Compound & Symmetry & Case & Functional & Remark & Result & expt. \\
\hline
hexagonal YVSe4 & P-6m2, hexagonal & at the lattice parameters of BiVSe4 & PBE+D3(BJ) & - & net magnetization 0.17 μB per atom & - \\
orthorhombic ordered Ti0.5Hf0.5Si & Pmmm, orthorhombic & - & GGA-PBEsol & - & N(E) within ~0.2 eV of E_F 0.491 states/eV per atom & - \\
3R-MoS2 & R3m, rhombohedral & under uniaxial strain of +2.4% in the [11-20] direction & PBE+D3(BJ) & - & lattice parameter a 3.157 angstrom; c lattice constant 17.87 angstrom; calculated density 5.095 g/cc; nearest-neighbor distance averaged over all atoms 2.392 angstrom; shortest S–neighbor distance in the first coordination shell 2.391 angstrom; distance from S to its farthest first-shell neighbor 2.412 angstrom & unstrained MoS2 (3R, R3m): density 5.0098 g/cm³ (single crystal); unstrained MoS2 (R3m): a = 3.163, c = 18.37 Å (diffraction) \\
TaNb3O8 & Pmmm & +1.5% biaxial strain in the (001) plane & GGA-PBEsol & - & cell volume per atom 11.9 A^3/atom & - \\
layered hexagonal AlN & - & - & HSE & - & theoretical electronic band gap 4.56 eV & AlN (hexagonal): band gap 6.2 eV (300 K, direct) \\
Mo6Al7 & R-3m & - & EAM (force field) & doubtful: it relaxed to a cell whose proportions differ from the given one's by over 8% & Hill-averaged shear modulus G_H 68.03 GPa; modulus of elasticity (Hill average) 179.5 GPa; elastic modulus C11 268.7 GPa; elastic modulus C12 127.5 GPa; elastic modulus C13 109.4 GPa; elastic modulus C33 264.2 GPa & - \\
orthorhombic Ti2Sn3O10 & Cmm2, orthorhombic & - & MACE-MPA-0 (machine-learned potential) & - & E_form -2.34 eV atom⁻¹ & - \\
tetragonal HfTiZr2O8 & I-42m, tetragonal & under biaxial strain of +2.25% in the (001) plane, other dimensions fixed & GGA-PBEsol & - & E_strain 18.63 meV/atom; mean in-plane normal stress in the tension-positive convention 11.67 GPa & - \\
Hf2Au3In3 & Amm2 & - & SevenNet-l3i5 (machine-learned potential) & - & E_form -0.23 eV atom⁻¹ & - \\
Li2AgPb & F-43m & - & GGA-PBEsol & - & cell volume per atom 18.2 A^3/atom & volume 18.61 Å³/atom (diffraction) \\
GeSe & - & isolated sheet, under an in-plane biaxial strain of +1% & GGA-PBEsol & - & VBM depth below vacuum 4.44 eV & - \\
tetragonal ordered Sn0.1Si0.4Ge0.5 & I-4, tetragonal & +1% uniaxial deformation along [001], cell otherwise fixed & GLLB-SC & - & effective mass of electrons 0.27 m0 & - \\
orthorhombic InI & Cmcm, orthorhombic & under uniaxial strain of +0.8% in the [010] direction & r²SCAN & - & direction-averaged hole mass m_h (harmonic mean) 0.277 m0; E_strain 0.159 meV/atom; uniaxial stress σ (positive in tension) 0.189 GPa & - \\
rhombohedral ScGa2AlO6 & R3, rhombohedral & - & GGA-PBE & - & E_form -2.51 eV atom⁻¹ & - \\
trigonal ordered HgSe0.5Te0.5 & P3m1, trigonal & - & Stillinger-Weber (force field) & - & Hill-averaged shear modulus G_H 16.06 GPa; modulus of elasticity (Hill average) 43.20 GPa; elastic modulus C11 68.78 GPa; elastic modulus C12 36.81 GPa; elastic modulus C13 33.33 GPa; elastic modulus C33 72.72 GPa & - \\
CuZnH2 & P4/mmm & - & PET-OMAD-S (machine-learned potential) & without LO-TO splitting & top zone-centre optical mode 1147 1/cm & - \\
MgBi2O5 & Cmcm & at 9 GPa & GGA-PBEsol & - & lattice parameter a 4.195 angstrom; b lattice parameter 10.39 angstrom; c lattice constant 10.53 angstrom; calculated density 7.559 g/cc; nearest-neighbor distance averaged over all atoms 2.073 angstrom; shortest O–neighbor distance in the first coordination shell 1.971 angstrom & - \\
Y2GeSiO7 & Cm & -1% uniaxial strain along [001] & GGA-PBEsol & - & distance from Y to its farthest first-shell neighbor 2.315 angstrom; strain averaged over the two transverse directions 0.348 % & - \\
CdI2 & - & isolated sheet & r²SCAN & without LO-TO splitting & top zone-centre optical mode 146 1/cm & - \\
rhombohedral CdGeO3 & R-3c, rhombohedral & under biaxial strain of +2% in the (0001) plane, other dimensions fixed & GGA-PBEsol & - & direction-averaged hole mass m_h (harmonic mean) 2.037 m0; E_strain 12.07 meV/atom; mean in-plane normal stress in the tension-positive convention 9.325 GPa & - \\
monoclinic Zn4SbB3O10 & Cm, monoclinic & - & HSE06@PBE & - & theoretical lowest direct bandgap 4.245 eV & - \\
monoclinic RuRhCo2 & C2/m, monoclinic & under biaxial strain of +2% in the (100) plane, other dimensions fixed & GGA-PBE & - & net magnetization 0.86 μB per atom & - \\
W4S5Se3 & Pm & +3% biaxial strain in the (001) plane, other dimensions held & PET-OMat-S+D3(BJ) (machine-learned potential) & - & E_strain 25.41 meV/atom; mean in-plane normal stress in the tension-positive convention 6.934 GPa & - \\
SnBeSSe & P-6m2 & at 4 GPa & rev-vdW-DF2 & - & theoretical lowest direct bandgap 0.696 eV & - \\
rhombohedral AgCuCl2 & R3m, rhombohedral & - & AM05 & - & E_form -0.32 eV atom⁻¹ & - \\
WSeTe & - & isolated sheet, under an in-plane biaxial strain of +2.4% & r²SCAN & doubtful & CBM depth below vacuum 4.42 eV & - \\
B3 AgCl & - & - & GGA-PBE & - & Δn (n_e − n_o) 0.000 & - \\
Ni & - & - & revPBE & - & cell volume per atom 11.1 A^3/atom & volume 10.94 Å³/atom (diffraction) \\
tetragonal KLaZr2O6 & P4/mmm, tetragonal & - & GGA-PBE & doubtful & theoretical lowest direct bandgap 3.272 eV & - \\
WVSe3Te & - & isolated sheet & DFT-LDA & - & N(E) within ~0.2 eV of E_F 0.689 states/eV per atom; max. atomic spin moment m_s 0.000 μB & - \\
cubic LaOs4Sb12 & Im-3, cubic & under an applied pressure of 8 GPa & r²SCAN+SOC & - & cell volume per atom 22.7 A^3/atom & - \\
tetragonal ordered Ge0.25Si0.75 & P-4m2, tetragonal & +1.5% isotropic strain within the (100) plane & MACE-MPA-0 (machine-learned potential) & without LO-TO splitting & top zone-centre optical mode 387 1/cm & Ge0.25Si0.75 (diamond-type random alloy, Fd-3m): highest zone-centre phonon 502 cm⁻¹ (film, 300 K, Raman scattering) \\